α-Pb3O2(SO4): theory against experiment

Formation energy: calculated: r2SCAN+rVV10 -1.505 eV/atom; rev-vdW-DF2 -1.482 eV/atom; DFT (r2SCAN) -1.466 eV/atom; DFT (LDA) -1.516 eV/atom | experiment: -1373.1 kJ/mol, or -1.4231 eV/atom (formation enthalpy, 298 K); -334.4 kcal/mol, or -1.45 eV/atom (formation enthalpy, 298 K)
Volume: calculated: DFT (LDA) 15.33 Å³/atom; r2SCAN+rVV10 16.03 Å³/atom; DFT (r2SCAN) 16.59 Å³/atom; rev-vdW-DF2 16.53 Å³/atom | experiment: 16.23 Å³/atom (diffraction)
Density: calculated: r2SCAN+rVV10 7.77 g/cm³; DFT (r2SCAN) 7.5 g/cm³; rev-vdW-DF2 7.53 g/cm³ | experiment: 7.63 g/cm³ (β, monoclinic, calculated from X-ray cell)